Computed values

The (110) surface of ZnTe (space group F-43m) (6.4 Å film) was studied in LDA, where its E_vac − E_VBM equals 5.33 eV. In the lab, it shows an ionisation energy of 5.75 eV ((110) face).
Within GGA-PBEsol, a (010)-oriented ordered Hf0.5Zr0.5O2 surface (space group Pmmn, #59) (5.4 Å thick film) is found to have an E_vac − E_VBM of 4.69 eV.
a (11-20)-oriented ordered LiCl0.6Br0.4 surface (space group R-3m, #166) (3.6 Å thick film) was studied in LDA, where its E_vac − E_VBM equals 6.82 eV.
a (11-20)-oriented CNNaO surface (space group R3m, #160) (5.2 Å thick film) was studied in r²SCAN, where its E_vac − E_VBM equals 6.23 eV.
Within GGA-PBE, a (11-20)-oriented ordered In0.5Ga0.5Bi surface (space group P3m1, #156) (4.6 Å thick film) is found to have an E_vac − E_VBM of 4.38 eV.
Within RPBE, a freestanding sheet of Mo4S6SeTe (remark: doubtful) is found to have an E_vac − E_VBM of 5.25 eV.
The (110) surface of ZnO (space group F-43m) (8.2 Å film) was studied in PBE0@PBE, where its E_vac − E_VBM equals 7.89 eV. In experiments on ZnO (P63mc), the ionisation energy is 7.3 eV (n-type, depends on adsorbed gases).
Within GGA-PBEsol, a (010)-oriented As4Sr3 surface (space group Fdd2, #43) (13.3 Å thick film) is found to have an E_vac − E_VBM of 3.40 eV.
a (010)-oriented monoclinic zirconium(IV) oxide surface (10.4 Å thick film) was studied in vdW-DF-cx, where its E_vac − E_VBM equals 3.50 eV.
Within SCAN, a (110)-oriented tetragonal silver gallium disulfide surface (4.1 Å thick film) is found to have an E_vac − E_VBM of 6.55 eV.
a (010)-oriented Cd2SeTe2Zn surface (space group Imm2, #44) (6.5 Å thick film) was studied in GGA-PBEsol, where its E_vac − E_VBM equals 5.10 eV.
a (11-20)-oriented ordered In0.5Al0.5N surface (space group P3m1, #156) (4.9 Å thick film) was studied in PBEsol+D3, where its E_vac − E_VBM equals 5.11 eV.